DFT results

We ran MVS on InAl2P3 (P3m1) (P = 3 GPa) and found that its theoretical bandgap energy is 1.7 eV.
When BaZrS3 (Cmmm) is calculated with DFT (PBEsol), the volume is 25 Å³ per atom.
We ran DFT (LDA) on Sr4ZnO5 (I4) and found that its electron effective mass m* is 0.35 m₀.
When Zr3Ti3Al2Si (P-62m) (on the lattice of Zr3Ti3Sn2Si) is calculated with hybrid DFT (HSE06), the DOS within ~0.2 eV of EF is 0.640 states/eV per atom.
When ordered Mg0.5Zn0.5O (Cmmm) (biaxially strained by -0.75% in the (001) plane) is calculated with DFT (r2SCAN), the volume is 12 Å³ per atom.
When NiZnGa (Amm2) is calculated with DFT (r2SCAN), the a-axis lattice constant is 4.131 Å, the unit-cell edge length b is 5.159 Å, the unit-cell parameter c is 8.306 Å, the density is 7.272 g/cm3 and the nearest-neighbor distance averaged over all atoms is 2.432 Å.
When 2H-tungsten diselenide (under uniaxial strain of -1% in the [11-20] direction) is calculated with HSEsol, the theoretical minimum direct band gap is 1.983 eV. Experiment gives unstrained WSe2 (P63/mmc) a smallest direct gap of 1.69 eV (0 K, reflectance of the A exciton).
We ran M06-SX on gallium niobate (GaNbO4) (I-4m2) and found that its theoretical minimum direct band gap is 4.092 eV.
We ran r²SCAN+rVV10 on Au3Ag2 (C2/m) and found that its DOS within ~0.2 eV of EF is 0.247 states/eV per atom.
We ran SevenNet-0 (machine-learned potential) on Au2CuSn (R3m) and found that its B0 is 89 GPa.
We ran HSE06+D3(BJ) on HfSn2S3Se3 (P3m1) and found that its theoretical bandgap energy is 1.3 eV.
We ran optB88-vdW on B19 VPt and found that its lowest zone-center optical phonon frequency (negative if imaginary) is 79.54 cm⁻¹.
We ran HSE06+D3(BJ) on PbHgBr2I2 (C2/m) and found that its volume is 34 Å³ per atom.
When TiIr3 (Pm-3m) (lattice parameters set to TiNi3 values) is calculated with BEEF-vdW, the DOS within ~0.2 eV of EF is 0.508 states/eV per atom and the mean Fermi velocity ⟨vF⟩ is 6.155 10⁵ m/s.
We ran RPA@r²SCAN on Li7TaO6 (R3) and found that its heat of formation is -2.4 eV per atom.
We ran AM05 on B4AlSb3As2 (Imm2) and found that its theoretical bandgap energy is 0.0 eV.
When ordered InAs0.8Sb0.2 (I-4m2) (under uniaxial strain of +0.8% in the [001] direction) is calculated with SOGGA, the volume is 29 Å³ per atom.
When Hf7Ir (I4/mmm) is calculated with DFT (PBEsol), the volume is 20 Å³ per atom.
We ran SevenNet-l3i5 (machine-learned potential) on LaScCu2O2Te2 (P4mm) (remark: without LO-TO splitting) and found that its highest-frequency Γ mode without LO–TO splitting is 405 cm⁻¹.
We ran DFT (PBEsol) on MgCuZnCdSe4 (I-4) (P = 4 GPa) and found that its DOS within ~0.2 eV of EF is 0.576 states/eV per atom.
We ran PET-MAD-S 1.6 (machine-learned potential) on Ti3TaGa2C2 (P3m1) and found that its c44 is 120.7 GPa, its Poisson's ratio (Hill) is 0.194, its longitudinal wave velocity of the polycrystalline aggregate is 6.225 km s⁻¹, its transverse wave speed cT in a polycrystalline solid is 3.834 km s⁻¹ and its Debye temperature from elastic constants is 526.3 K.
When Hg7S2Se3Te2 (R3m) (lattice parameters set to Cd7S2Se3Te2 values) is calculated with hybrid DFT (HSE06), the theoretical bandgap energy is 0.0 eV.
When Pt5Ag4 (I4/mmm) is calculated with DFT (PBEsol), the volume is 16 Å³ per atom.
When Ru3Sb2 (P-3m1) is calculated with DFT (r2SCAN) (remark: without LO-TO splitting), the highest-frequency Γ mode without LO–TO splitting is 246 cm⁻¹.